Calculated properties

According to PBEsol, orthorhombic Sc4Sb3S [Cmmm] has a cell volume per atom of 22.6 Å^3/atom.

According to r²SCAN, orthorhombic MgB12C2 [Imma] has a cell volume per atom of 7.2 Å^3/atom.

According to r²SCAN, cubic Zr6Co23 [Fm-3m] has a cell volume per atom of 13.1 Å^3/atom. As measured, it has a volume of 13.17 Å³/atom (diffraction).

According to r²SCAN, rhombohedral TmTaC2 [R-3m] has a cell volume per atom of 12.7 Å^3/atom.

According to r²SCAN, KMgAsO4 [Pna21] has a cell volume per atom of 15.9 Å^3/atom.

At the r²SCAN+rVV10 level, Cs2P3 [Fmmm] shows a cell volume per atom of 35.0 Å^3/atom. As measured, it has a volume of 35.29 Å³/atom (diffraction).

According to r²SCAN, cubic UB12 (uranium dodecaboride) [Fm-3m] has a cell volume per atom of 8.0 Å^3/atom. As measured, it has a volume of 8.01 Å³/atom (diffraction).

At the r²SCAN level, cubic TaRh7 [Fm-3m] shows a cell volume per atom of 14.1 Å^3/atom.

According to r²SCAN+rVV10, Mo3Te4 [R-3] has a cell volume per atom of 25.6 Å^3/atom. Experiment gives Mo3Te4 (R-3) a volume of 24.94 Å³/atom (293 K, diffraction).

At the r²SCAN level, tetragonal ZrCu2Si2 [I4/mmm] shows a cell volume per atom of 14.2 Å^3/atom.

According to r²SCAN, orthorhombic FeCo5 [Cmmm] has a cell volume per atom of 11.1 Å^3/atom.

At the r²SCAN level, hexagonal Eu5Zr3S12 [P-62m] shows a cell volume per atom of 23.3 Å^3/atom.